compound & space group & system & theory & theoretical energy band gap [eV] & measured \\
\hline
tetragonal Ti$_{12}$Cu$_{3}$Ni & I4/mmm & under uniaxial strain of -1% in the [110] direction & HSE06 hybrid DFT & 0.00 & - \\
rhombohedral ZnSnO$_{3}$ & R32 & - & HSEsol & 3.17 & ZnSnO3 (R-3): band gap 3.7 eV (powder, optical absorption) \\
tetragonal EuHCl & P4/nmm & under uniaxial strain of +1% in the [110] direction & PBEsol+SOC & 0.00 & - \\
trigonal Au$_{7}$Zn$_{2}$ & P$\bar{3}$1m & - & HSE06 hybrid DFT & 0.00 & - \\
monoclinic CsK$_{2}$Ag$_{3}$C$_{6}$ & C2/m & - & HSE06 hybrid DFT & 3.63 & - \\
tetragonal VNi & P4/nmm & - & LDA+SOC & 0.00 & - \\
3R-Ta2CS2 & R-3m & +3% biaxial strain in the (0001) plane & DFT-LDA & 0.00 & - \\
Ti4Ru5Al & P4/mmm & -2.4% uniaxial strain along [100] & OFR2 & 0.00 & - \\
orthorhombic La$_{2}$NiZn$_{3}$ & Pmm2 & - & PBEsol+DMFT & 0.00 & - \\
vacancy-ordered double perovskite Cs$_{2}$TeBr$_{6}$ & - & - & HSE06 hybrid DFT & 2.62 & optical gap 2.2 eV (optical) \\
tetragonal BaZn$_{2}$Bi$_{2}$ & I4/mmm & under uniaxial strain of +1.5% in the [110] direction & r2SCAN meta-GGA & 0.00 & - \\
tetragonal LaW$_{2}$SiGeC & P4mm & using the LaCr$_{2}$SiGeC cell parameters & GGA-PBEsol & 0.00 & - \\
monoclinic Pd$_{2}$PtC$_{2}$ & C2 & - & optB88-vdW & 0.00 & - \\
trigonal Ba$_{3}$FeNb$_{2}$O$_{9}$ & P$\bar{3}$m1 & - & r2SCAN meta-GGA & 0.00 & - \\
Rb4PtAs2 & R-3m & at 3 GPa & r2SCAN meta-GGA & 0.00 & - \\
PbVO3 & P21/m & - & HSE06 hybrid DFT & 2.80 & - \\
tetragonal MoPt$_{3}$Cu$_{2}$ & P4/mmm & +1% (001) biaxial strain & SCAN & 0.00 & - \\
orthorhombic SrHfS$_{3}$ & Cmcm & - & HSE06 hybrid DFT & 1.78 & - \\
CrAsS4 & C2/m & started as C2 & CAM-B3LYP & 4.15 & - \\
GaAl3P4 & Pmm2 & +0.75% biaxial strain in the (100) plane & HSE06 hybrid DFT & 2.25 & - \\
trigonal CsKRhF$_{6}$ & P3m1 & - & GGA-PBEsol & 0.00 & - \\
La4GaSnGe4 & P4/m & - & optPBE-vdW & 0.00 & - \\
Nb4Ru4CN3 & Amm2 & - & HSEsol & 0.00 & - \\
orthorhombic NiCo$_{2}$Sn$_{2}$ & Pmma & - & r2SCAN meta-GGA & 0.00 & - \\